[PBEsol+D3(BJ)] orthorhombic InGa₃P₃Sb in Pmm2, -2.4% axial strain in the [100] direction: density of states within about 0.2 eV of the Fermi energy = 0.051 states/eV per atom
[optB86b-vdW] MnCuSb in F-43m, on the lattice of MnPtSb: density of states within about 0.2 eV of the Fermi energy = 0.508 states/eV per atom, mean carrier speed at the Fermi energy = 5.351 10⁵ m/s, spin polarisation near the Fermi level = -27.48 %, maximum local spin moment = 3.987 μB [lab value: unstrained MnCuSb (F-43m): ordered moment 3.8 μB (single crystal, for Mn, single-crystal neutron diffraction at low temperature)]
[SCAN] cubic BaSrHfNbO₆ in F-43m: density of states within about 0.2 eV of the Fermi energy = 0.223 states/eV per atom
[DFT (PBE)] Ni (nickel): density of states within about 0.2 eV of the Fermi energy = 1.703 states/eV per atom, mean carrier speed at the Fermi energy = 2.821 10⁵ m/s, spin polarisation near the Fermi level = -79.53 %, maximum local spin moment = 0.613 μB [lab value: ordered moment 0.62 μB (for Ni, neutron scattering)]
[r2SCAN meta-GGA] monoclinic Ti₄AlSiC₂ in Pm, at 20 GPa: density of states within about 0.2 eV of the Fermi energy = 0.347 states/eV per atom
[WC] cubic perovskite SrNbO₃ in Pm-3m, (001) biaxial strain, ε = +1%: density of states within about 0.2 eV of the Fermi energy = 0.242 states/eV per atom, strain energy per atom = 3.044 meV atom⁻¹, ⟨σ∥⟩ (tension positive) = 3.747 GPa
[optB88-vdW] rhombohedral TiTaC₂ in R-3m: density of states within about 0.2 eV of the Fermi energy = 0.300 states/eV per atom, mean carrier speed at the Fermi energy = 6.709 10⁵ m/s
[DFT (PBEsol)] rhombohedral Pd₄Al₃Ge in R3: density of states within about 0.2 eV of the Fermi energy = 0.208 states/eV per atom
[r2SCAN meta-GGA] monoclinic Ir₂B₃ in C2/m, +0.75% axial strain in the [001] direction: density of states within about 0.2 eV of the Fermi energy = 0.298 states/eV per atom, strain energy per atom = 0.308 meV atom⁻¹, longitudinal stress in uniaxial tension (+) or compression (−) = 1.230 GPa
[DFT-LDA] tetragonal WMoGe₂Si₂ in P4mm: density of states within about 0.2 eV of the Fermi energy = 0.154 states/eV per atom
[r2SCAN meta-GGA] Pt2GeSi in P4/mmm, at 4 GPa: density of states within about 0.2 eV of the Fermi energy = 0.441 states/eV per atom, mean carrier speed at the Fermi energy = 6.931 10⁵ m/s
[DFT (PBEsol)] hexagonal Ti₃Co₃GeSi₂ in P-6, +1.2% axial strain in the [1-100] direction: density of states within about 0.2 eV of the Fermi energy = 0.788 states/eV per atom
[DFT (PBEsol)] VSi2 in I4/mmm: density of states within about 0.2 eV of the Fermi energy = 0.402 states/eV per atom, mean carrier speed at the Fermi energy = 5.035 10⁵ m/s
[DFT (PBE)] Cu6SnSb in Pmm2, +3% uniaxial strain along [001], other dimensions held: density of states within about 0.2 eV of the Fermi energy = 0.235 states/eV per atom, longitudinal stress in uniaxial tension (+) or compression (−) = 3.337 GPa
[r2SCAN+rVV10] PbVCSn in Pmm2: density of states within about 0.2 eV of the Fermi energy = 0.587 states/eV per atom
[DFT (PBEsol)] monoclinic CsBa in C2/m, +1% axial strain in the [010] direction: density of states within about 0.2 eV of the Fermi energy = 1.441 states/eV per atom, strain energy per atom = 0.065 meV atom⁻¹, longitudinal stress in uniaxial tension (+) or compression (−) = 0.044 GPa